With PBEsol, we obtain for TiSrO3 (space group Pm-3m) (at 20 GPa) a length of lattice vector a of 3.782 Å, a D_calc of 5.632 g cm⁻³ and an average distance from each atom to its closest neighbor of 2.048 Å. When TiSrO3 (Pm-3m) at ambient pressure is measured, the density is 5.13 g/cm³ (specific gravity). When TiSrO3 (cubic, Pm-3m) at ambient pressure is measured, a = 3.9 Å. With PBEsol, we obtain for TiCdO2Se (space group P4/mmm) a length of lattice vector a of 3.799 Å, a c-axis length of 5.330 Å, a D_calc of 5.854 g cm⁻³ and an average distance from each atom to its closest neighbor of 2.210 Å. Calculations on Bi2Sn2Au3 (space group Cm) (at 9 GPa) with PBEsol yield a length of lattice vector a of 12.92 Å, a length of lattice vector b of 4.297 Å, a c-axis length of 6.031 Å, a D_calc of 13.36 g cm⁻³, an average distance from each atom to its closest neighbor of 2.787 Å and a first-shell ⟨d⟩ at the Au site of 2.898 Å. Calculations on V2In4O7 (space group P-3m1) with PBE+U yield a length of lattice vector a of 5.967 Å and a c-axis length of 7.818 Å. Calculations on InZnScO4 (space group R3m) (+2% biaxial strain in the (0001) plane) with PBEsol yield a length of lattice vector a of 3.469 Å, a c-axis length of 25.96 Å, a D_calc of 5.327 g cm⁻³, an average distance from each atom to its closest neighbor of 2.044 Å, a shortest center-to-vertex distance in the Zn coordination polyhedron of 1.969 Å and a longest Zn–neighbour distance in the first coordination sphere of 2.059 Å. Calculations on WMoSe4 (space group P-6m2) (+0.8% biaxial strain in the (0001) plane) with PBE+D3(BJ) yield a length of lattice vector a of 3.306 Å, a c-axis length of 12.72 Å, a D_calc of 8.219 g cm⁻³, an average distance from each atom to its closest neighbor of 2.537 Å, a shortest center-to-vertex distance in the W coordination polyhedron of 2.541 Å and a longest W–neighbour distance in the first coordination sphere of 2.541 Å. Calculations on SnCSi6 (space group P-42m) with PBE yield a length of lattice vector a of 5.378 Å, a c-axis length of 5.254 Å, a D_calc of 3.270 g cm⁻³, an average distance from each atom to its closest neighbor of 2.175 Å, a shortest center-to-vertex distance in the Si coordination polyhedron of 2.027 Å and a longest Si–neighbour distance in the first coordination sphere of 2.377 Å. Calculations on InAuBaAs2 (space group P3m1) (+3% uniaxial strain along [0001]) with PBEsol yield a length of lattice vector a of 4.430 Å, a c-axis length of 8.130 Å, a D_calc of 7.197 g cm⁻³, an average distance from each atom to its closest neighbor of 2.778 Å, a shortest center-to-vertex distance in the As coordination polyhedron of 2.558 Å and a longest As–neighbour distance in the first coordination sphere of 2.764 Å. With PBEsol, we obtain for Ba3O2Se (space group I4/mmm) a length of lattice vector a of 4.287 Å, a c-axis length of 17.57 Å, a D_calc of 5.381 g cm⁻³ and an average distance from each atom to its closest neighbor of 2.700 Å. With PBE, we obtain for Ni3MgC2 (space group P6422) a length of lattice vector a of 4.739 Å and a c-axis length of 8.934 Å. With PBE+D3(BJ), we obtain for Sn2S3Se (space group Pmc21) (+1% uniaxial strain along [010]) a length of lattice vector a of 3.702 Å, a length of lattice vector b of 6.480 Å, a c-axis length of 11.78 Å, a D_calc of 4.848 g cm⁻³, an average distance from each atom to its closest neighbor of 2.610 Å and a shortest center-to-vertex distance in the S coordination polyhedron of 2.587 Å. With PBEsol, we obtain for cubic K2TeCl6 a length of lattice vector a of 10.08 Å, a D_calc of 2.715 g cm⁻³, an average distance from each atom to its closest neighbor of 2.762 Å, a shortest center-to-vertex distance in the Te coordination polyhedron of 2.533 Å and a longest Te–neighbour distance in the first coordination sphere of 2.533 Å. In experiments on it, a = 10.16 Å (K2PtCl6 type (J1_1)). In experiments on K2TeCl6 (phase not stated), the density is 2.645 g/cm³. Calculations on Al4Te2SeS (space group P3m1) (+2% uniaxial strain along [1-100]) with PBE+D3(BJ) yield a length of lattice vector a of 3.909 Å, a c-axis length of 16.38 Å, a D_calc of 3.677 g cm⁻³, an average distance from each atom to its closest neighbor of 2.520 Å, a shortest center-to-vertex distance in the Se coordination polyhedron of 2.491 Å and a longest Se–neighbour distance in the first coordination sphere of 2.508 Å. With PBE, we obtain for GaIn2ScN4 (space group P3m1) a length of lattice vector a of 3.477 Å, a c-axis length of 11.20 Å, a D_calc of 5.671 g cm⁻³, an average distance from each atom to its closest neighbor of 2.076 Å, a shortest center-to-vertex distance in the N coordination polyhedron of 1.955 Å and a longest N–neighbour distance in the first coordination sphere of 2.209 Å. Calculations on TiHfSr2O6 (space group P4/mmm) with r2SCAN yield a length of lattice vector a of 5.660 Å, a c-axis length of 4.031 Å, a D_calc of 6.399 g cm⁻³, an average distance from each atom to its closest neighbor of 2.145 Å, a shortest center-to-vertex distance in the O coordination polyhedron of 1.950 Å and a longest O–neighbour distance in the first coordination sphere of 2.052 Å. Calculations on GeBiSbTe4 (space group C2/m) (-0.8% biaxial strain in the (001) plane) with PBEsol yield a length of lattice vector a of 26.23 Å, a length of lattice vector b of 4.227 Å, a c-axis length of 7.467 Å, a D_calc of 7.372 g cm⁻³, an average distance from each atom to its closest neighbor of 2.980 Å and a shortest center-to-vertex distance in the Sb coordination polyhedron of 2.996 Å. With r2SCAN, we obtain for In4BP5 (space group Cm) (+1% biaxial strain in the (001) plane) a length of lattice vector a of 13.25 Å, a length of lattice vector b of 3.999 Å, a c-axis length of 9.768 Å, a D_calc of 4.581 g cm⁻³, an average distance from each atom to its closest neighbor of 2.337 Å and a shortest center-to-vertex distance in the In coordination polyhedron of 2.521 Å. With PBE, we obtain for GaIn6As7 (space group R3m) (+0.5% biaxial strain in the (0001) plane) a length of lattice vector a of 4.357 Å, a c-axis length of 74.12 Å, a D_calc of 5.245 g cm⁻³, an average distance from each atom to its closest neighbor of 2.644 Å, a shortest center-to-vertex distance in the As coordination polyhedron of 2.496 Å and a longest As–neighbour distance in the first coordination sphere of 2.686 Å. With PBE, we obtain for Nb2TaCN2 (space group Cm) a length of lattice vector a of 7.734 Å, a length of lattice vector b of 2.989 Å, a c-axis length of 5.924 Å, a D_calc of 10.12 g cm⁻³, an average distance from each atom to its closest neighbor of 2.236 Å and a lattice angle β of the conventional cell of 102.9 degrees. Calculations on TiZrHf2O8 (space group P2/m) (+1.5% uniaxial strain along [001]) with PBEsol yield a length of lattice vector a of 4.711 Å, a length of lattice vector b of 3.153 Å, a c-axis length of 9.673 Å, a D_calc of 7.213 g cm⁻³, an average distance from each atom to its closest neighbor of 2.029 Å and a shortest center-to-vertex distance in the Hf coordination polyhedron of 2.060 Å. Calculations on La2O2Te (space group I4/mmm) with PBE yield a length of lattice vector a of 4.136 Å, a c-axis length of 13.19 Å, a D_calc of 6.436 g cm⁻³, an average distance from each atom to its closest neighbor of 2.632 Å, a shortest center-to-vertex distance in the Te coordination polyhedron of 3.601 Å and a longest Te–neighbour distance in the first coordination sphere of 4.496 Å. As measured, it has a = 4.12, c = 13.1 Å (tetragonal). With PBEsol, we obtain for RhLi (space group P-6m2) (-1% biaxial strain in the (0001) plane) a length of lattice vector a of 2.609 Å, a c-axis length of 4.367 Å, a D_calc of 7.084 g cm⁻³, an average distance from each atom to its closest neighbor of 2.609 Å, a shortest center-to-vertex distance in the Rh coordination polyhedron of 2.609 Å and a longest Rh–neighbour distance in the first coordination sphere of 2.653 Å. Experiment gives unstrained RhLi (RhLi type, P-6m2) a = 2.649, c = 4.359 Å. With PBE, we obtain for ZnHgTe2 (space group P3m1) (P3m1 order with 33% unlike pairs) a length of lattice vector a of 4.537 Å, a c-axis length of 22.31 Å, a D_calc of 6.529 g cm⁻³ and an average distance from each atom to its closest neighbor of 2.742 Å. Calculations on an isolated sheet of In6Te3SeS2 with r2SCAN yield a length of lattice vector a of 4.143 Å, a length of lattice vector b of 21.34 Å, an average distance from each atom to its closest neighbor of 2.657 Å and a z_max − z_min of the atomic positions of 5.855 Å. Calculations on WTiSi4 (space group Amm2) (-0.8% biaxial strain in the (001) plane) with PBE yield a length of lattice vector a of 3.863 Å, a length of lattice vector b of 3.354 Å, a c-axis length of 13.01 Å, a D_calc of 6.778 g cm⁻³, an average distance from each atom to its closest neighbor of 2.556 Å and a shortest center-to-vertex distance in the Ti coordination polyhedron of 2.616 Å. Calculations on La2Si3O9 (space group P63/m) with LDA yield a length of lattice vector a of 6.657 Å, a c-axis length of 10.04 Å, a D_calc of 4.361 g cm⁻³ and an average distance from each atom to its closest neighbor of 1.723 Å. With PBEsol, we obtain for SnSrS3 (space group Pnma) (+1.5% uniaxial strain along [100]) a length of lattice vector a of 8.243 Å, a length of lattice vector b of 3.855 Å, a c-axis length of 14.03 Å, a D_calc of 4.508 g cm⁻³, an average distance from each atom to its closest neighbor of 2.630 Å and a shortest center-to-vertex distance in the Sn coordination polyhedron of 2.458 Å. With PBE, we obtain for ZrN (space group P63/mmc) (-3% uniaxial strain along [1-100]) a length of lattice vector a of 3.129 Å, a c-axis length of 5.526 Å, a D_calc of 7.319 g cm⁻³, an average distance from each atom to its closest neighbor of 2.257 Å, a shortest center-to-vertex distance in the Zr coordination polyhedron of 2.257 Å and a longest Zr–neighbour distance in the first coordination sphere of 2.304 Å. As measured, unstrained ZrN (phase not stated) has a density of 7.09 g/cm³ (cubic). Calculations on Au5Ca (space group F-43m) with PBEsol yield a length of lattice vector a of 7.720 Å, a D_calc of 14.80 g cm⁻³, an average distance from each atom to its closest neighbor of 2.882 Å, a shortest center-to-vertex distance in the Au coordination polyhedron of 2.722 Å and a longest Au–neighbour distance in the first coordination sphere of 3.343 Å. Experimentally, it has a = 7.747 Å (powder). With PBEsol, we obtain for ZnCdO2 (space group Cm) (-2% biaxial strain in the (001) plane) a length of lattice vector a of 17.21 Å, a length of lattice vector b of 3.293 Å, a c-axis length of 6.086 Å, a D_calc of 6.347 g cm⁻³, an average distance from each atom to its closest neighbor of 2.019 Å and a shortest center-to-vertex distance in the Zn coordination polyhedron of 1.952 Å. With PBE, we obtain for GaIn2Sb3 (space group Pm) (-3% uniaxial strain along [001]) a length of lattice vector a of 8.024 Å, a length of lattice vector b of 4.632 Å, a c-axis length of 10.91 Å, a D_calc of 5.441 g cm⁻³, an average distance from each atom to its closest neighbor of 2.754 Å and a shortest center-to-vertex distance in the In coordination polyhedron of 2.820 Å. Calculations on GaInS2 (space group P-3m1) (-1.5% biaxial strain in the (0001) plane) with PBE+D3(BJ) yield a length of lattice vector a of 3.667 Å, a c-axis length of 16.01 Å, a D_calc of 4.429 g cm⁻³, an average distance from each atom to its closest neighbor of 2.427 Å, a shortest center-to-vertex distance in the Ga coordination polyhedron of 2.367 Å and a longest Ga–neighbour distance in the first coordination sphere of 2.623 Å.